Calculations on Ag$_3$PO$_4$ (R3c) with RS-DDH yield a theoretical smallest direct gap of 2.827 eV. Calculations on KCuCl2 (I-42d) (+0.75% biaxial strain in the (001) plane) with DFT-PBEsol yield an energy relative to the unstrained cell of 0.412 meV/atom and a mean in-plane stress, positive in tension of 0.377 GPa. When BaWO4 (I41/a) is measured, the refractive index is 1.84. With DFT-PBEsol, we obtain for BaWO$_4$ (I4$_1$/amd) a lowest optical phonon at the zone centre (negative if imaginary) of 56.58 cm⁻¹, a mean electronic relative permittivity of 3.096, a long-wavelength refractive index (mean over directions) of 1.760 and a birefringence (extraordinary less ordinary index) of 0.116. Calculations on Sc4GaN5 (I4/m) with DFT (LDA) yield a theoretical smallest direct gap of 1.250 eV. Calculations on MoNi$_3$ (P6$_3$/mmc) with DFT-PBEsol yield a phonon-limited resistivity at 300 K of 29.8 μΩ cm. When unstrained Ta3Sn (A15, Pm-3n) is measured, the band gap is 0 eV (a metal, no gap). Calculations on Ta3Sn (Pm-3n) (-1.2% biaxial strain in the (001) plane) with hybrid DFT (HSE06) yield a theoretical band gap of 0.00 eV. With DFT-PBEsol, we obtain for MgCd$_2$ZnS$_4$ (P$\bar{4}$2m) a mean electronic relative permittivity of 5.615, a long-wavelength refractive index (mean over directions) of 2.369 and a birefringence (extraordinary less ordinary index) of 0.013. Calculations on Cd$_2$InBiO$_6$ (R3) with hybrid DFT (HSE06) yield a theoretical band gap of 1.44 eV. Calculations on Rb$_2$Na$_2$MgZn$_3$As$_4$ (Fmm2) with vdW-DF2 yield a volume of 27.7 Å³/atom. With LDA (VWN), we obtain for LuGeS (P4/nmm) a density of states within about 0.2 eV of the Fermi level of 0.295 states/eV per atom. Calculations on Na$_2$SnF$_6$ (P$\bar{3}$1m) with DFT (r2SCAN) yield a theoretical smallest direct gap of 6.342 eV. With DSH, we obtain for Mg$_3$ZnSeTe$_3$ (Cm) (+1.5% biaxial strain in the (100) plane) a theoretical smallest direct gap of 3.029 eV. With DFT (r2SCAN), we obtain for Ga$_3$AlP$_2$Sb$_2$ (P3m1) a lattice constant a of 4.091 Å, a lattice constant c of 13.55 Å, a density of 4.580 g/cm³, a mean distance to the nearest neighbour of 2.449 Å, a shortest distance from Sb to its first shell of neighbours of 2.572 Å and a longest distance from Sb to its first shell of neighbours of 2.652 Å. With DFT (LDA), we obtain for Cs2ZnF5 (P4/mmm) (+1% biaxial strain in the (001) plane) (remark: without LO-TO splitting) a top optical phonon of 461 cm-1. Calculations on CsLiMnTe2 (I-4m2) (-0.8% biaxial strain in the (001) plane) with hybrid DFT (HSE06) (remark: not the ground state) yield a lattice constant a of 4.578 Å, a lattice constant c of 15.82 Å, a density of 4.507 g/cm³, a mean distance to the nearest neighbour of 3.032 Å, a shortest distance from Cs to its first shell of neighbours of 4.009 Å and a longest distance from Cs to its first shell of neighbours of 4.009 Å. Calculations on Cs$_3$AuCl$_2$ (I4/mmm) with hybrid DFT (HSE06) yield a density of 4.010 g/cm³, a mean distance to the nearest neighbour of 3.521 Å, a lattice constant a of 5.068 Å, a lattice constant c of 21.50 Å and a mean distance from the Cl site to its 6 nearest neighbours of 3.570 Å. With DFT (r2SCAN), we obtain for SnGe$_{12}$Si$_3$ (P3m1) an energy of formation of 0.04 eV/atom. With PET-OMat-S (machine-learned potential), we obtain for La$_2$Zn$_2$AsP (C2/m) a shear modulus (Hill average) of 42.17 GPa, a Young's modulus (Hill average) of 105.8 GPa, a highest zone-centre vibration of the computed cell of 315.4 cm⁻¹, an energy of mixing from LaZnAs and LaZnP in the P63/mmc structure of 4.823 meV/atom, a Poisson's ratio (Hill average) of 0.254 and a longitudinal speed of sound in a polycrystal of 4.445 km/s. With hybrid DFT (HSE06), we obtain for CdCu$_2$ZnO$_4$ (P$\bar{4}$2m) a net moment of 0.25 μB/atom. Calculations on Li$_2$TlPBr$_6$ (R$\bar{3}$) with rSCAN (remark: doubtful: it includes the strain energy of another functional's geometry) yield an energy of formation of -1.09 eV/atom. With BEEF-vdW, we obtain for Sn$_2$SiGe (Imm2) (remark: doubtful: it includes the strain energy of another functional's geometry) an energy of mixing from SnGe and SnSi in the P-6m2 structure of 6.902 meV/atom. Calculations on InAl$_5$P$_6$ (P3m1) with DFT (r2SCAN) yield a mean electron mass of 0.40 m_e. Calculations on Nb2Pd (I4/mcm) (-2.4% biaxial strain in the (001) plane) with hybrid DFT (HSE06) yield a lowest optical phonon at the zone centre (negative if imaginary) of 64.62 cm⁻¹. With DFT-PBEsol, we obtain for MgTaCo$_2$ (P4/mmm) (+1.6% biaxial strain in the (001) plane, other dimensions held) a net moment of 0.14 μB/atom.